Computed values

Within DFT (r2SCAN), Cu2MnSnS4 (Aem2) is found to have a density of 4.353 g/cm³, a mean distance to the nearest neighbour of 2.307 Å, a lattice constant a of 7.702 Å, a lattice constant b of 7.851 Å, a lattice constant c of 10.83 Å and a mean distance from the Mn site to its 4 nearest neighbours of 2.412 Å. In the lab, Cu2MnSnS4 (tetragonal, I-42m) shows a density of 4.38 g/cm³.
Ti7Co (Im-3m) was studied in DFT (r2SCAN), where its density equals 5.159 g/cm³, its mean distance to the nearest neighbour equals 2.741 Å, its lattice constant a equals 6.330 Å and its mean distance from the Ti site to its 8 nearest neighbours equals 2.741 Å.
Within DFT (r2SCAN), Ag3Bi2 (C2/m) is found to have a density of 10.52 g/cm³, a mean distance to the nearest neighbour of 2.874 Å, a lattice constant a of 9.951 Å, a lattice constant b of 5.703 Å, a lattice constant c of 4.636 Å and a mean distance from the Bi site to its 13 nearest neighbours of 3.364 Å.
Within DFT (PBEsol), CaLa2IrO6 (R-3) is found to have a density of 7.457 g/cm³, a mean distance to the nearest neighbour of 2.100 Å, a lattice constant a of 5.902 Å, a lattice constant c of 13.42 Å and a mean distance from the Ir site to its 6 nearest neighbours of 2.002 Å.
UNi4In (F-43m) (+1.5% uniaxial strain along [110]) was studied in DFT (PBEsol), where its density equals 11.71 g/cm³, its mean distance to the nearest neighbour equals 2.567 Å, its shortest distance from U to its first shell of neighbours equals 2.838 Å, its longest distance from U to its first shell of neighbours equals 3.007 Å and its mean transverse strain equals -0.495 %.
Mo5RuGe2 (P-4m2) was studied in DFT (r2SCAN), where its density equals 10.16 g/cm³, its mean distance to the nearest neighbour equals 2.518 Å, its lattice constant a equals 4.908 Å, its lattice constant c equals 4.927 Å and its mean distance from the Mo site to its 14 nearest neighbours equals 2.856 Å.
Mo3Co3Ru2 (Pmm2) was studied in DFT (PBEsol), where its density equals 10.49 g/cm³, its mean distance to the nearest neighbour equals 2.407 Å, its lattice constant a equals 4.663 Å, its lattice constant b equals 4.814 Å, its lattice constant c equals 4.700 Å and its mean distance from the Ru site to its 12 nearest neighbours equals 2.642 Å.
Within hybrid DFT (HSE06), Be4CdSe5 (P3m1) is found to have a density of 4.723 g/cm³, a mean distance to the nearest neighbour of 2.260 Å, a lattice constant a of 3.740 Å, a lattice constant c of 31.55 Å and a mean distance from the Se site to its 4 nearest neighbours of 2.325 Å.
Within DFT (PBEsol), Ni4S (P-421c) is found to have a density of 8.261 g/cm³, a mean distance to the nearest neighbour of 2.161 Å, a lattice constant a of 4.626 Å, a lattice constant c of 5.013 Å and a mean distance from the Ni site to its 2 nearest neighbours of 2.174 Å.
FeCo2Ga (Fm-3m) was studied in DFT (PBEsol), where its density equals 9.043 g/cm³, its mean distance to the nearest neighbour equals 2.439 Å, its lattice constant a equals 5.634 Å and its mean distance from the Co site to its 12 nearest neighbours equals 2.565 Å. As measured, it has a = 5.741 Å (polycrystal, 295 K, powder X-ray diffraction).
BeZnHgSe3 (Cm) was studied in hybrid DFT (HSE06), where its density equals 6.255 g/cm³, its mean distance to the nearest neighbour equals 2.345 Å, its lattice constant a equals 13.26 Å, its lattice constant b equals 3.960 Å, its lattice constant c equals 5.739 Å and its β of the conventional cell equals 115.6 °.
Within DFT (PBEsol), Pd6NiIn2 (C2/m) is found to have a density of 11.26 g/cm³, a mean distance to the nearest neighbour of 2.660 Å, a lattice constant a of 7.386 Å, a lattice constant b of 4.575 Å, a lattice constant c of 8.136 Å and a β of the conventional cell of 96.01 °.
NbWTe5 (P21/m) was studied in r2SCAN+rVV10, where its density equals 7.864 g/cm³, its mean distance to the nearest neighbour equals 2.775 Å, its lattice constant a equals 10.29 Å, its lattice constant b equals 3.660 Å, its lattice constant c equals 10.96 Å and its β of the conventional cell equals 110.7 °.
Within DFT (PBEsol), Ir2PdZn5 (I4/mmm) is found to have a density of 12.58 g/cm³, a mean distance to the nearest neighbour of 2.628 Å, a lattice constant a of 5.567 Å, a lattice constant c of 6.966 Å and a mean distance from the Pd site to its 12 nearest neighbours of 2.680 Å.
PtZn (Pmmn) was studied in DFT (PBEsol), where its density equals 15.16 g/cm³, its mean distance to the nearest neighbour equals 2.607 Å, its lattice constant a equals 2.767 Å, its lattice constant b equals 3.853 Å, its lattice constant c equals 5.352 Å and its mean distance from the Pt site to its 12 nearest neighbours equals 2.742 Å.
Within DFT (r2SCAN), ordered CdS0.5Se0.5 (P3m1) is found to have a density of 5.134 g/cm³, a mean distance to the nearest neighbour of 2.577 Å, a lattice constant a of 4.253 Å, a lattice constant c of 6.936 Å and a mean distance from the Cd site to its 4 nearest neighbours of 2.604 Å.